DFT results

With r²SCAN+rVV10, from the optical spectrum, we obtain for Ba2Zn3Bi4 (P4mm) an ω<sub>p</sub>,intra of 4.63 eV.

With r²SCAN+rVV10, from the optical spectrum, we obtain for HgPd<sub>2</sub>Se<sub>3</sub> (P-3m1) an ω<sub>p</sub>,intra of 1.97 eV.

Calculations on Bi<sub>4</sub>Hg<sub>3</sub>Li<sub>2</sub>Pb (P4/mmm) (wavelength: 633, thickness: 10) with PBEsol, from the optical spectrum yield an ω<sub>p</sub>,intra of 7.58 eV.

Calculations on RhTe2 (Fm-3m) with r²SCAN, from the optical spectrum yield an ω<sub>p</sub>,intra of 5.05 eV.

Calculations on LuPt (Pnma) with r²SCAN, from the optical spectrum yield an ω<sub>p</sub>,intra of 4.24 eV.

Calculations on AsTi<sub>3</sub> (Pm-3n) (wavelength: 800, thickness: 10) with PBEsol, from the optical spectrum yield an ω<sub>p</sub>,intra of 4.10 eV.

Calculations on LiSnSb (F-43m) (wavelength: 210, thickness: 10) with r²SCAN, from the optical spectrum yield an ω<sub>p</sub>,intra of 2.91 eV.

Calculations on L12 YPd3 (Pm-3m) (wavelength: 633, thickness: 10) with PBE, from the optical spectrum yield an ω<sub>p</sub>,intra of 4.54 eV.

Calculations on O<sub>2</sub>Tl<sub>5</sub> (R3m) with r²SCAN, from the optical spectrum yield an ω<sub>p</sub>,intra of 3.55 eV.

With r²SCAN+rVV10, from the optical spectrum, we obtain for C11b niobium disilicide an ω<sub>p</sub>,intra of 5.48 eV. When NbSi2 (P6222) is measured, the plasma energy is 2.3 eV (Drude fit to optical constants).

Calculations on NbRhSi (Pnma) with r²SCAN, from the optical spectrum yield an ω<sub>p</sub>,intra of 1.77 eV.

Calculations on rhodium monotelluride (P6<sub>3</sub>/mmc) with r²SCAN, from the optical spectrum yield an ω<sub>p</sub>,intra of 5.71 eV.